At the r²SCAN level, Mg$_3$VNi$_4$ [R-3m] (-1.6% [11-20] uniaxial strain) shows a unit-cell edge length c of 20.63 Å, a ρ of 5.694 g/cc, a ⟨d$_{NN}$⟩ of 2.476 Å, a min. Ni–1NN distance of 2.411 Å, a maximum first-shell Ni–neighbour separation r$_{max}$ of 2.998 Å and an average transverse strain of 0.524 %.

At the HSE06+D3 level, HfMo$_2$S$_8$ [P-3m1] (remark: doubtful: two programs disagree under rVV10) shows a unit-cell edge length c of 6.528 Å.

At the r²SCAN level, La$_4$Pb$_2$O [I4/mmm] (-2.4% [100] uniaxial strain) shows a unit-cell edge length c of 18.25 Å, a ρ of 7.752 g/cc, a ⟨d$_{NN}$⟩ of 2.903 Å, a min. La–1NN distance of 2.373 Å, a maximum first-shell La–neighbour separation r$_{max}$ of 4.047 Å and an average transverse strain of 0.858 %.

According to r²SCAN, stillwellite-type lead borophosphate (+1.2% equibiaxial strain in (10-10)) has a unit-cell edge length c of 6.963 Å, a ρ of 5.655 g/cc, a ⟨d$_{NN}$⟩ of 1.621 Å, a min. P–1NN distance of 1.504 Å, a maximum first-shell P–neighbour separation r$_{max}$ of 1.586 Å and a strain perpendicular to the (10-10) plane of -0.842 %. Experimentally, unstrained PbBPO5 (P3121) has a = 6.91, c = 6.871 Å (X-ray diffraction).